We ran HSE on intermetallic MnFeCo₂Pt₆ (space group P2₁/m) (remark: not the ground state) and found that its calculated energy band gap is 0.00 eV. We ran GGA-PBEsol on Pt5PbGe (space group P4/mmm) and found that its E_form is -0.23 eV/atom. We ran GGA-PBEsol on AgBaSbO₄ (space group P4̄2c) (remark: doubtful) and found that its hole effective mass mh* harmonically averaged over directions is 2.411 m0. We ran GGA-PBEsol on Sr₄ZnCdO₆ (strontium zinc cadmium oxide) (space group C2/m) (under 4 GPa) and found that its calculated energy band gap is 0.91 eV. When Ba₂TiPbO₆ (barium titanium lead oxide) (space group P4/mmm) is calculated with MACE-MPA-0 (machine-learned potential) (remark: without LO-TO splitting), the highest optical phonon frequency at Γ is 643 1/cm. Measurements on C8H9NO (P-1) find a volume of 9.31 Å³/atom (153 K, diffraction). When C₈H₉NO (space group P1̄) is calculated with rVV10, the volume is 8.9 Å³ per atom. We ran GGA-PBEsol on Fe2PdAl2B2 (space group Cmmm) (-1.6% biaxial strain in the (001) plane) and found that its volume is 10.2 Å³ per atom. We ran r²SCAN on brownmillerite barium indium oxide ((001) biaxial strain, ε = +1%) and found that its strain energy is 1.752 meV per atom and its avg. in-plane stress (+ = tension) is 1.841 GPa.